| Compound | Symmetry | Case | measured | Theory | Remark | Result |
|---|---|---|---|---|---|---|
| beta-Ga$_{2}$O$_{3}$ | C2/m, #12 | Pt atom occupying a Ga lattice site, gallium site having 6 oxygen neighbours, mean distance 2.00 Å, excess of spin-up over spin-down worth 1 μB at charge 0 and 0 μB at charge -1 | - | DD-r2SCAN | a lower electronic state was found; the host also self-traps holes; such values missed their lab check | PL FWHM (0 K, hole capture, initial charge -1) 0.57 eV |
| VSi$_{2}$ | P6$_{2}$22, #180 | (10$\bar{1}$1) facet, outer planes as cut: VSi/Si/Si2/Si at depths of 0.0/0.5/1.1/1.7 Å | VSi2 (P6422): work function = 4.63 eV (photoemission in ultrahigh vacuum) | optB88-vdW//rev-vdW-DF2 | not checked against measurements | work function Φ 4.42 eV |
| polar orthorhombic (Pca21) ZrO$_{2}$ with N on 3.12% of the anion sites and compensating vacancies on 1.56% of the O sites | - | single-domain (111)-oriented film, 0% biaxial strain, Zr$_{32}$O$_{61}$N$_{2}$ supercell, axis 1 along the long axis, axis 3 along the polarization referenced to fluorite | - | LDA | not checked against measurements | elastic stiffness C$_{11}$ 397 GPa; elastic stiffness C$_{22}$ 393 GPa; elastic stiffness C$_{33}$ 388 GPa; elastic stiffness C$_{23}$ 139 GPa; elastic stiffness C$_{13}$ 132 GPa; elastic stiffness C$_{12}$ 165 GPa |
| an intermediate of the gas-phase reaction Al(CH3CH(CH3)O)(CH3)2 + Si(OH)(OSiH3)3 → Al(CH3)2(OH) + Si(OSiH3)3(OCH(CH3)2) | - | singlet, with both the old and the new bonds; second reactant: a molecular model of a lone silanol; surface modeled: silica | - | ωB97M-V//ωB97X-D3(BJ) | not checked against measurements | H − H(separated reactants) at 298 K -116.9 kJ/mol |
| (0001) surface of β-Si$_{3}$N$_{4}$ terminated by NH$_{2}$ (6.0 nm⁻²) and NH (6.0 nm⁻²) | - | etch step (*N)2HfF2 + H2O(g) → (*N)HfF2(OH) + *NH (H2O breaking the Hf-N back bond; once the site has reacted with 1 HF; Hf in place of the reacting Si atom; the site also has a dative bond to *NH; the site also has a dative bond to *NH2), simulation cell of 1.50 nm² | - | HSE06-D3(BJ)//r2SCAN+rVV10 | not checked against measurements | adsorption energy E$_{ads}$ before reaction (negative = exothermic) -0.60 eV; reaction energy from separated reactants to product -0.89 eV |
| the aqueous cleavage of the Si-Cl bond of SiCl2(OH)-Cl by HF2⁻ | - | 3 further explicit waters, etchant at 1 mol/L, associative path | - | DLPNO-CCSD(T)/CBS//B3LYP-D4 plus ωB97M-V/SMD solvation | this method missed its lab check | Gibbs free energy of activation ΔG‡ at 25 °C for the greatest climb from the reactants or any previously reached minimum 36.4 kJ/mol; log10 of the reaction rate per bond in 1/s from the Eyring equation at 25 °C with 1 M etchant 6.4 |
| rhombohedral LaAlO3 | R-3c | H migration by the interstitial mechanism, path: the lowest for long-range travel within one plane, charge -1 | - | HSE | not checked against measurements | migration energy ΔE$_{m}$ 1.01 eV |
| [Cd(H$_{2}$O)$_{7}$]²⁺(aq) + Cl⁻(aq) ⇌ [CdCl(H$_{2}$O)$_{5}$]⁺(aq) + 2 H$_{2}$O | - | - | - | ωB97M-V/SMD//B3LYP-D4 with 12 explicit outer waters plus a DLPNO-CCSD(T) correction found without them | the same calculation in ωB97M-V/SMD missed its lab check; the method's mean absolute error on like measurements is 2.3 log units | log K for binding at 25 °C 5.6 |
| bare noncrystalline Al$_{2}$O$_{3}$ | - | reaction aniline → NHPh* + H* (by N-H scission), 1.11 nm² slab cell, gas phase at 10 Pa | - | transition-state theory on r2SCAN+rVV10 | this method missed its lab check on sticking probabilities; one patch of a glass that a learned potential made | E$_{a}$(from adsorbed state, 250 °C) in the Arrhenius rate law 0.78 eV; log10 of the forward prefactor in s⁻¹ at 250 °C, with the adsorbed state as the initial state 13.2; log k (base 10, k in s⁻¹) for the surface reaction from the adsorbed state at 250 °C 5.8; log10 k$_{r}$ (reverse reaction, k$_{r}$ in s⁻¹) at 250 °C 5.1; log10(r$_{fwd}$ / s⁻¹) per site at 250 °C, reverse reaction neglected 4.4 |
| Cl/Si(100)-(2×1) (1 Cl per dimer atom, then Cl → F at 5.1 nm⁻²) | - | recoil ejection of F from the surface, momentum imparted along the outward normal to F lying 0.42 Å below the uppermost atom and held to the surface by 1 F-Si bond, 1.18 nm² surface cell at 0 K | - | r2SCAN molecular dynamics | this method missed its lab check on differences between elements' cohesive energies | threshold energy for recoil ejection 6.75 eV; ratio of the threshold recoil energy T$_{th}$ to the fixed-atom removal energy E$_{rem}$ 1.18 |
| two-atom system of uncharged Mn and La in free space | - | head-on impact, CM-frame energies, lowest electronic state obtained | - | scalar-relativistic Hartree-Fock | not checked against measurements | closest-approach distance at 10 eV 1.752 Å; closest-approach distance at 30 eV 1.397 Å; closest-approach distance at 100 eV 1.093 Å; closest-approach distance at 300 eV 0.859 Å; closest-approach distance at 1000 eV 0.621 Å; closest-approach distance at 3000 eV 0.4462 Å |
| Si$_{0.5}$Ge$_{0.5}$(100)-(2×1) slab whose dimer atoms each carry one H | - | O atom (in C3H7O2; bonded to H and C) of reacted EtCOOH (turned into C3H7O2 (with H from the slab, on Si)), surface coverage 0.82 nm⁻² | - | HSE06 ΔSCF on r2SCAN+rVV10 geometries | not checked against measurements; one random arrangement of the alloy; other products may be lower | core-level O 1s binding-energy shift (relative to O bonded to H and C in gaseous EtCOOH) -2.45 eV |
| adsorbate-free monoclinic HfO$_{2}$($\bar{1}$11) | - | one impact of a neutral 35 eV Ar atom, incident along the normal, aimed at a point 0.1 Å from the middle of the widest gap between the top atoms, on a line that passes 0.30 Å from O 2.0 Å below the top and 1.78 Å from Hf 1.5 Å below the top, slab at 0 K | - | RPBE on r2SCAN geometries | not checked against measurements; one trajectory, not a mean | ΔE from the pre-impact slab and free projectile to the relaxed slab and everything that left it, at rest 2.85 eV |
| InGaZnO$_{4}$ (amorphous, low density, 5.24 g/cm³) | - | O atom (of a hydroxyl; neighbours Zn at 1.98 Å (which has 4 O), In at 2.15 Å (5 O), In at 2.31 Å (4 O); H at 0.967 Å; 0.97 Å from the defect) at interstitial H (charge -1; as a hydroxyl; nearest metals Zn at 2.5 Å, In at 2.7 Å, In at 2.7 Å, Zn at 3.1 Å and In at 3.3 Å) | - | r²SCAN | not checked against measurements; a learned potential made the glass; it may ionize in a larger cell; metals trap two of the electrons, and in HSE06 such forms are almost never as stable as charge +1; includes a lasting rearrangement of the glass; without the cell's charged background, about 0.2 eV higher per unit of positive charge; with the core hole its sign may differ | initial-state O 1s core-level shift (CLS) from the mean O binding energy in the defect-free film 0.60 eV; O 1s binding energy shift in the initial-state approximation, relative to the same atom without the defect 0.79 eV |
| +2 charge state of the peroxide created when holes self-trap in amorphous 4:2:3 In-Ga-Zn oxide | - | on atoms within a few angstroms of one oxygen site at the valence band top, originally bonded to zinc at 1.90 Å and indium at 2.04 and 2.17 Å | - | DD-PBE0 | a learned potential made the glass; not checked against measurements, and a related check on crystals missed; a single hole may be bound too weakly; one site in one model | effective U parameter (correlation energy) -0.83 eV |
| SiO$_{2}$/4H-SiC(11$\bar{2}$0) | - | Si atom (bonded to 3 C at 1.82 to 1.92 Å; 0.0 Å from the defect's centre; 0.8 Å into the 4H-SiC from the interface) at a Si dangling bond (backed by three C) (charge 0; spin moment 1 μB; 0.8 Å into the 4H-SiC from the interface) in a stack | - | HSE | one small model of the interface | ground-state IAO charge of Si 0.81 e |
| (10$\bar{1}$4) MnCl$_{2}$ surface | - | reaction Mn(hfac)* + Cl* → Mn vacancy + MnCl(hfac)(g) at a top Mn atom (originally bonded to 5 Cl), surface area of 1.58 nm² per cell | - | rev-vdW-DF2//r2SCAN+rVV10 | not checked against measurements | etch product desorption energy 1.82 eV |
| YNiGe3 | Cmmm | r2SCAN structure, axes a < c < b | - | r2SCAN + Boltzmann transport with a constant relaxation time | this method missed its lab check on Hall coefficients for a constant mean free path; a component's sign depends on the scattering that is assumed; so anisotropic that a polycrystal's value can lie far from the mean | ordinary R$_{H}$ at 295 K (H ∥ a, low-field limit, negative if electron-like) 1.75 ×10⁻¹⁰ m³/C; ordinary low-field Hall coefficient R$_{H}$ for B ∥ b at 295 K (negative for electrons) 2.47 ×10⁻¹⁰ m³/C; ordinary Hall resistivity per unit field ρ$_{H}$/B at 295 K for weak B along c (negative for electron-like conduction) 0.489 ×10⁻¹⁰ m³/C; direction-averaged ordinary low-field Hall coefficient R$_{H}$ at 295 K (negative for electrons) 1.57 ×10⁻¹⁰ m³/C |
| surface decomposition of AlCl3I* to AlCl3* + I* on the Al termination of θ-CuAl2(001) | - | - | - | optB88-vdW//rev-vdW-DF2 | the same calculation in rev-vdW-DF2 missed its lab check | forward barrier E$_{a}$,fwd, referenced to the adsorbed reactant 0.01 eV |
| two-atom system of uncharged Li and Nb in free space | - | lowest-lying state found, unrestricted orbitals | - | scalar-relativistic r2SCAN | - | net number of unpaired spins at a separation of 0.1 Å 4; net number of unpaired spins at a separation of 0.125 Å 4; net number of unpaired spins at a separation of 0.15 Å 4; net number of unpaired spins at a separation of 0.2 Å 4; net number of unpaired spins at a separation of 0.25 Å 4; net number of unpaired spins at a separation of 0.3 Å 2 |
| isolated slab with 6 metal-atom layers built from bulk P21/c Hf$_{0.5}$Zr$_{0.5}$O$_{2}$ in the (100) orientation | - | alternating Hf/Zr layers, coverage of 2 H$_{2}$O per 27 Å² surface cell on each side | - | r2SCAN+rVV10 | not checked against measurements; sensitive to the arrangement of H; the k-mesh can miss a band edge | E$_{vac}$ − E$_{VBM}$ averaged over both surfaces 6.79 eV; mean electron affinity of the two faces 2.39 eV; computed band gap (counting any surface states) 4.40 eV |
| rutile TiO2 with 2 Al for Ti and 1 O vacancy in 8 formula units | - | lowest arrangement found, (110) film at -2% biaxial strain, space group Cm, the ideal rutile cell's axes a ≤ b | - | GGA-PBEsol | not checked against measurements | unit-cell dimension a 4.543 Å; cell length b 4.543 Å; unit cell parameter c 2.889 Å; unit-cell volume per formula unit (V/Z) 29.74 Å3; maximum deviation of the cell angles from 90° 4.0 degrees |
| two-atom system of uncharged Ne and Ga in free space | - | lowest potential curve found, separated-atom asymptote set to zero | - | scalar-relativistic MP2 | not checked against measurements | interaction energy at a separation of 0.45 Å 843.2 eV; interaction energy at a separation of 0.5 Å 619.2 eV; interaction energy at a separation of 0.6 Å 355.6 eV; interaction energy at a separation of 0.8 Å 134.8 eV; interaction energy at a separation of 0.9 Å 81.12 eV; interaction energy at a separation of 1 Å 48.84 eV |
| Zr6PtSb2 | P-62m | r2SCAN structure | - | LAK | - | mean Fermi velocity v$_{F}$ 3.96 ×10⁵ m/s |